DFT results

GGA-PBE predicts that NbW2Mo2 (space group Fmm2, no. 42) has a cell volume per atom of 16 Å3/atom.
GGA-PBEsol gives MnPtSb (space group P42/mmc, no. 131) a cell volume per atom of 20 Å3/atom. In experiments on MnPtSb (F-43m), the volume is 19.81 Å³/atom (diffraction).
RPBE predicts that RbCl (space group Pm-3m) has a cell volume per atom of 36 Å3/atom. In the lab, RbCl (Fm-3m) shows a volume of 35.63 Å³/atom (diffraction).
GGA-PBEsol predicts that AuBeSb (space group P63mc) has a cell volume per atom of 20 Å3/atom.
GGA-PBEsol predicts that CsSnBrI2 perovskite (space group P4/mmm) (-1.5% biaxial strain in the (001) plane) has a cell volume per atom of 43 Å3/atom.
EAM (force field) gives TiTa (space group P3m1) (at 6 GPa) a cell volume per atom of 17 Å3/atom.
GGA-PBE predicts that ScGa2BP4 (space group Pm, no. 6) (at a pressure of 4 GPa) has a cell volume per atom of 19 Å3/atom.
PET-OMAD-S+D3(BJ) (machine-learned potential) gives ordered InP0.8As0.2 (space group I-4, no. 82) (at a pressure of 2 GPa) a cell volume per atom of 25 Å3/atom.
GGA-PBEsol gives R-Nb2O5 (space group C2/m) a cell volume per atom of 14 Å3/atom. Experiment gives it a volume of 14.64 Å³/atom (diffraction).
GGA-PBEsol predicts that ordered FeSe0.5Te0.5 (space group C222, no. 21) has a cell volume per atom of 22 Å3/atom.
r²SCAN gives L12 TaCo3 (at a pressure of 3 GPa) a cell volume per atom of 12 Å3/atom. Experimentally, TaCo3 (Pm-3m) at ambient pressure has a volume of 12.36 Å³/atom (diffraction).
PET-OMat-S (machine-learned potential) gives LiFeNbO4 (space group Imma) a cell volume per atom of 12 Å3/atom.
DFT-LDA predicts that TaMoCN (space group P3m1) has a cell volume per atom of 10 Å3/atom.
DFT-LDA predicts that 4H-Ge (space group P63/mmc) (+0.75% biaxial strain in the (0001) plane) has a cell volume per atom of 22 Å3/atom. When unstrained Ge (Fd-3m) is measured, the volume is 22.63 Å³/atom (diffraction).
WC predicts that ordered Ge0.2Sn0.8S0.4Te0.6 (space group I4mm, no. 107) (at a pressure of 1 GPa) has a cell volume per atom of 27 Å3/atom.
SevenNet-l3i5+D3(BJ) (machine-learned potential) predicts that Zn2HfGeO6 (space group R3) (at 4 GPa) has a cell volume per atom of 10 Å3/atom.
rev-vdW-DF2 gives AlB5N6 (space group P-62m, no. 189) (+3% [1-100] uniaxial strain) a cell volume per atom of 10 Å3/atom.
GGA-PBE gives ordered Hf0.5Ti0.5O2 (space group I-4m2, no. 119) (biaxially strained by -0.75% in the (001) plane) a cell volume per atom of 13 Å3/atom.
PET-MAD-S 1.6 (machine-learned potential) predicts that L12 LaSn3 (+1.5% [001] uniaxial strain) has a cell volume per atom of 27 Å3/atom. Experiment gives unstrained LaSn3 (Pm-3m) a volume of 27.17 Å³/atom (diffraction).
GGA-PBE predicts that zinc-blende BP has a cell volume per atom of 12 Å3/atom. In experiments on BP (F-43m), the volume is 11.68 Å³/atom (diffraction).
GGA-PBE predicts that ordered Sn0.3Ge0.7 (space group R3m, no. 160) (biaxially strained by +0.75% in the (0001) plane) has a cell volume per atom of 28 Å3/atom.
DFT-LDA gives β-Ti a cell volume per atom of 16 Å3/atom. Measurements on it find a volume of 17.68 Å³/atom (298 K, diffraction).
GGA-PBEsol predicts that Cu2InAlO4 (space group R-3m) (+2% uniaxial strain along [0001]) has a cell volume per atom of 12 Å3/atom.
DFT-LDA gives GeSb2STe3 (space group R3m, no. 160) a cell volume per atom of 27 Å3/atom.